With PBE, we obtain for ZrTi3Si4 (space group Pmm2) a calculated E_gap of 0.0 eV.
Calculations on HfSSe (space group P3m1) with optB88-vdW yield a calculated minimum direct band gap of 1.678 eV.
Calculations on Cd2SSe (space group R-3m) with optB88-vdW (remark: doubtful) yield a N(E) within ~0.2 eV of EF of 0.120 states/eV per atom.
With revPBE, we obtain for a two-dimensional crystal of WSe2 (remark: doubtful) an E_vac − EF of 4.4 eV.
Calculations on HfTi3O8 (space group Cmmm) (+0.5% biaxial strain in the (001) plane) with HSE06 yield a calculated E_gap of 3.5 eV.
With LDA, we obtain for Al2PAs (space group R3m) a lowest Γ-point phonon frequency excluding acoustic modes (imaginary reported as negative) of 86.46 cm⁻¹ and a relative permittivity εr (electronic contribution, averaged over directions) of 8.865.
With LDA, we obtain for Ge2OF5 (space group C2/m) a lowest Γ-point phonon frequency excluding acoustic modes (imaginary reported as negative) of 41.99 cm⁻¹.
Calculations on CdZnMn4O8 (space group F222) (+3% biaxial strain in (001), no Poisson relaxation) with MACE-MPA-0 (machine-learned potential) (remark: doubtful) yield a strain-induced change in total energy of 20.38 meV/atom and a mean in-plane stress σ∥ (positive = tensile) of 8.594 GPa.
With PBE, we obtain for YScAlN3 (space group P3m1) (+2.4% strain applied along the [1-100] axis) a strain-induced change in total energy of 5.121 meV/atom and a uniaxial stress (tension positive) of 5.665 GPa.
Calculations on Ni6BSi2 (space group P-62m) with PBE yield a lattice parameter a of 6.134 Å, a lattice parameter c of 2.855 Å, a density of 7.481 g/cm3, a ⟨dNN⟩ of 2.237 Å, a shortest bond length from Ni to its first coordination sphere of 2.071 Å and a maximum first-shell bond length around nickel of 2.855 Å. Experiment gives it a = 6.105, c = 2.895 Å (Fe2P type).
Calculations on InAlO3 (space group Pm-3m) (at 2 GPa) with PBEsol yield a N(E) within ~0.2 eV of EF of 0.253 states/eV per atom.
With PBEsol, we obtain for BaHfN2 (space group R3m) a lattice parameter a of 3.635 Å, a lattice parameter c of 20.31 Å, a density of 7.370 g/cm3, a ⟨dNN⟩ of 2.130 Å, a shortest bond length from Ba to its first coordination sphere of 2.487 Å and a maximum first-shell bond length around barium of 2.487 Å.
Calculations on ScTaO4 (space group P-1) (+1% uniaxial strain along [100]) with PBEsol yield a cell volume per atom of 11 Å3/atom.
With HSE06, we obtain for alpha-BeCl2 a calculated minimum direct band gap of 8.114 eV.
Calculations on TaNbN2 (space group Pmma) (-0.5% strain applied along the [010] axis) with PBE yield a cell volume per atom of 11 Å3/atom.
Calculations on Sn2FeNbO6 (space group P4/mmm) with LDA yield a calculated E_gap of 0.0 eV.
With LDA, we obtain for Al2SeTe2 (space group R-3m) a N(E) within ~0.2 eV of EF of 0.295 states/eV per atom.
With CHGNet 0.3.0 (machine-learned potential), we obtain for Ru3Ir (space group Imm2) (+1.6% equibiaxial strain in (100)) a cell volume per atom of 14 Å3/atom.
Calculations on NbNiSi (space group F-43m) with LAK yield a cell volume per atom of 15 Å3/atom.
With LAK, we obtain for a sheet of SbAsN2 a VBM depth below vacuum of 5.1 eV.
With PBE, we obtain for Sc4VN5 (space group R-3m) a N(E) within ~0.2 eV of EF of 0.192 states/eV per atom.
With PBE, we obtain for ZrTiSi2 (space group Pmn21) (+0.8% biaxial strain in the (010) plane) a calculated E_gap of 0.0 eV.
Calculations on TlSe-type TlInTe2 (space group I4/mcm) with LDA yield a lattice parameter a of 8.279 Å, a lattice parameter c of 7.037 Å, a density of 7.910 g/cm3, a ⟨dNN⟩ of 2.978 Å, a shortest bond length from Te to its first coordination sphere of 2.805 Å and a maximum first-shell bond length around tellurium of 2.805 Å. As measured, it has a = 8.478, c = 7.186 Å (diffraction).
With PBE, we obtain for CoAuGeSi (space group Pmn21) (-3.6% equibiaxial strain in (010)) a N(E) within ~0.2 eV of EF of 0.385 states/eV per atom.